First-principles data

W4CoNi4Pt3 (Pmm2, #25); r2SCAN meta-GGA; formation energy -0.1 eV/atom
Sr2CdS3 (P-3m1, #164); G0W0 with spin-orbit coupling; calculated band gap 3.8 eV
Ni4V9O27 (P1, #1); r2SCAN+U; formation energy -2.1 eV/atom
ZrNbMn2FeSi (Cmc2_1, #36); r2SCAN meta-GGA; density 7.32 g/cm³; energy above competing phases 57 meV/atom; cohesive energy 5.02 eV/atom; states at Fermi level 0.71 per eV per atom
LiSc7Ta4WC9F6 (Cm, #8); r2SCAN meta-GGA; volume 12 Å³/atom
CsAlW2O8 (Cmcm); r2SCAN meta-GGA; depth of the self-trapped electron's level 0.91 eV; electron self-trapping energy 0.29 eV; depth of the level of an electron self-trapped on W 0.91 eV
SrBi4Te4 (P-3m1, #164), H interstitial; r2SCAN+rVV10; volume that one added H atom takes up -1.7 Å³; change of the cell's net moment with one H atom added 0.00 μB
Ti4WMoBi2 (P4/mmm), face: (0 0 1); r2SCAN meta-GGA; mean surface energy of the equilibrium shape 0.91 J/m²; share of the equilibrium shape on its main form of face 49 %; flatness of the equilibrium shape 1.67; elongation of the equilibrium shape 1; sphericity of the equilibrium shape 0.81; formation energy of a 5 nm particle 0.089 eV per atom
TeSe4 (Cc, #9); HSE06 hybrid DFT; calculated least direct gap 1.33 eV; vs experiment: Te0.2Se0.8 (alloy, P3121): band gap = 1.53 eV (film, transmittance and reflectance)
Ca3SbO(110) surface (Pm-3m, #221); r2SCAN+rVV10; work function 3.1 eV
Ba3Pb2O3 (P4/nmm, #129); r2SCAN+rVV10; shear modulus 23 GPa; Young's modulus 62 GPa
Zr2Ni3Si5(130) surface (Ibam, #72), no spin; r2SCAN meta-GGA; surface energy 1.5 J/m2
YCuMg3S5 (Pnnm); r2SCAN meta-GGA; net magnetic moment 0.0 μB/atom
InAlTeO6 (P-31c), (10-12) surface; r2SCAN+rVV10 (remark: about 1.0 eV less on a face of like energy); semilocal electron affinity 5.50 eV; semilocal ionisation energy 8.37 eV
BiBAsO3(BO3) (P2_13, #198), (302) slab; r2SCAN meta-GGA; surface energy 0.5 J/m2
Ag2HfO3 (P6_322, #182); r2SCAN meta-GGA; formation energy -1.9 eV/atom